HfNiP in P-6m2 was studied in PBEsol, where its volume equals 14.1 Å³/atom.
Within PET-OMat-S (machine-learned potential), NiCuSb2 in No. 164 (remark: without LO-TO splitting) is found to have a highest zone-center phonon of 223 cm-1.
Within r2SCAN, ReO3-type WO3 is found to have a lowest optical phonon at the zone centre (negative if imaginary) of -301.6 cm⁻¹.
Within HSE06, HfCrPt4 in No. 47 (on the lattice of HfMoPt4) is found to have a magnetic moment of 0.60 μB/atom.
Mg2PI in R3m was studied in PET-OMAD-S (machine-learned potential), where its formation energy equals -0.77 eV/atom.
Measurements on Ni2B (I4/mcm) at ambient pressure find a volume of 8.82 Å³/atom (diffraction). Ni2B in No. 140 (at 8 GPa) was studied in SOGGA, where its volume equals 8.2 Å³/atom.
Within r2SCAN-L, InGa2NSb2 in No. 8 is found to have a formation energy of -0.03 eV/atom.
Within HSE12+SOC, BaIrNiAu in R3m is found to have a computed band gap of 0.00 eV.
CuNbO3 in No. 148 was studied in mTASK (remark: doubtful), where its electron effective mass equals 2.45 m_e.
YRu2GaSi in No. 107 was studied in PBEsol, where its density of states within about 0.2 eV of the Fermi level equals 0.525 states/eV per atom, its shear modulus (Hill average) equals 47.08 GPa, its Young's modulus (Hill average) equals 127.3 GPa, its elastic constant C11 equals 216.1 GPa, its elastic constant C12 equals 89.65 GPa and its elastic constant C13 equals 124.2 GPa.
CaCAs2 in No. 166 was studied in PBEsol, where its elastic constant C44 equals -2.06 GPa.
BaCa4Mg in No. 123 was studied in r2SCAN, where its formation energy equals 0.00 eV/atom.
Within PBEsol, Ca2ZnIn3 in No. 8 is found to have a computed band gap of 0.00 eV.
Within r2SCAN, CsClF6 in No. 148 (-0.8% biaxial strain in the (0001) plane) is found to have a static dielectric constant of 8.5.
Cd2STe in P-4m2 (+1.2% uniaxial strain along [100]) was studied in Stillinger-Weber (force field), where its volume equals 29.3 Å³/atom.
Al7NAs6 in No. 160 was studied in PET-OMat-S (machine-learned potential), where its formation energy equals -0.43 eV/atom.
Within HSE06, ZrAuGa in P63/mmc is found to have a computed band gap of 0.00 eV.
Within HSE06, Rb2MnCl4Br2 in No. 139 is found to have a volume of 30.2 Å³/atom.
Within PET-MAD-S 1.6 (machine-learned potential), CsKHfF6 in No. 149 (remark: without LO-TO splitting) is found to have a highest zone-center phonon of 568 cm-1.
Within PET-OMat-S (machine-learned potential), Zn3S2Te in I-4m2 (remark: without LO-TO splitting) is found to have a highest zone-center phonon of 290 cm-1.
Within vdW-DF2, VRh in No. 65 (remark: without LO-TO splitting) is found to have a highest zone-center phonon of 284 cm-1.
Within HSE06, YSc2Ga2N5 in No. 139 (remark: doubtful) is found to have an electron effective mass of 0.34 m_e.
Within SevenNet-l3i5 (machine-learned potential), BaAg2Si2 in No. 139 (remark: without LO-TO splitting) is found to have a highest zone-center phonon of 357 cm-1.
Within PET-OMAD-S (machine-learned potential), CaMg3C4N8 in No. 166 is found to have a mean lattice thermal conductivity at 300 K of 7.906 W/(m K), a lattice thermal conductivity across the c axis at 300 K of 8.061 W/(m K), a lattice thermal conductivity along the c axis at 300 K of 7.594 W/(m K) and a mean lattice thermal conductivity at 300 K with a single isotope of each element of 7.987 W/(m K).
Mg2Pt5Cu in No. 139 was studied in EAM (force field) (remark: without LO-TO splitting), where its highest zone-center phonon equals 415 cm-1.
Within B3PW91, BaPdO3 in No. 186 (+1.2% uniaxial strain along [11-20]) is found to have a computed smallest direct gap of 3.775 eV.
Within MS-PBEl, TaMoIrPt in No. 47 is found to have a volume of 15.2 Å³/atom.
Within PET-OMAD-S (machine-learned potential), Ge2Si3C3 in No. 156 (+3% shear strain between [11-20] and [1-100]) (remark: without LO-TO splitting) is found to have a highest zone-center phonon of 797 cm-1.
bcc TeF6 was studied in SG4, where its computed smallest direct gap equals 5.079 eV.
ordered LiBr0.25Cl0.75 in No. 38 was studied in PBEsol, where its static dielectric constant equals 4.6.
ordered GaP0.5Sb0.5 in No. 160 (+1.2% biaxial strain in the (0001) plane) was studied in r2SCAN, where its volume equals 24.9 Å³/atom.
Zr4Hf3TiGe4 in I-42m was studied in PBEsol+DMFT, where its largest lasting moment of a d shell in the paramagnet equals 0.369 μB, its largest instantaneous moment of a d shell equals 1.661 μB and its mass enhancement of the quasiparticles equals 1.091.